- Heusler Co₂FeSi: WC (remark: doubtful) density of states N(E) averaged over approximately EF ± 0.2 eV 0.897 states/eV per atom, near-EF spin polarization -56.87 %
- hexagonal Hf₅ZrN₆ (P6̄m2), -3% biaxial strain in the (0001) plane: LDA (VWN) density of states N(E) averaged over approximately EF ± 0.4 eV 0.284 states/eV per atom
- orthorhombic GeSiO₄ (Cmmm), on the lattice of HfSiO4: DFT-LDA calculated lowest direct band-gap energy E_dir 1.243 eV
- ZrPI, 2D sheet: GGA-PBE calculated lowest direct band-gap energy E_dir 1.869 eV
- cubic Fe₄As (P4̄3m): GGA-PBE net magnetic moment μ 1.8 μB per atom
- monoclinic CO₂ (C2), -1.5% biaxial strain in the (001) plane: GGA-PBEsol volume 9 Å³ per atom [experimental value: unstrained CO2 (Pa-3): volume 14.82 Å³/atom (150 K, diffraction)]
- tetragonal NaFeAs (P4/nmm), -2% uniaxial strain along [001]: PET-OMat-S (machine-learned potential) volume 18 Å³ per atom
- Ga3AlN4 (P3m1): r²SCAN volume 11 Å³ per atom
- CaMgMn2Bi4 (Pmm2), at 6 GPa: DFT-LDA density of states N(E) averaged over approximately EF ± 0.2 eV 0.566 states/eV per atom, maximum local spin moment 2.991 μ_B
- rhombohedral Lu₂GaAlO₆ (R3), on the lattice of In2GaAlO6: PBEsol+U calculated VBM–CBM gap 4.1 eV
- tetragonal BaAl₂TiO₆ (P4/mmm): GGA-PBE direction-averaged hole mass mh (harmonic mean) 1.738 mₑ
- monoclinic In₂Hf₂O₇ (C2/m), +0.75% shear strain between [010] and [100]: GGA-PBE strain energy 0.093 meV atom⁻¹, shear stress 0.228 GPa